Simulation summary

| Formula | Symmetry | Method | Result | experiment |
|---|---|---|---|---|
| ilmenite AgO3Sb | #148 | HSE06 | calculated band gap 1.8 eV | band gap 2.5 eV (ilmenite, ceramic, 300 K, spectroscopic ellipsometry) |
| ordered Mg0.25Hg0.25Zn0.5Se | #121 | r2SCANh | energy of formation -0.9 eV per atom | - |
| Ca2NbO6Y (10-1) surface | #14 | r2SCAN | surface energy 1.2 J/m² | - |
| GaMg6Sn2 | #71 | OFR2 | energy of formation -0.2 eV per atom | - |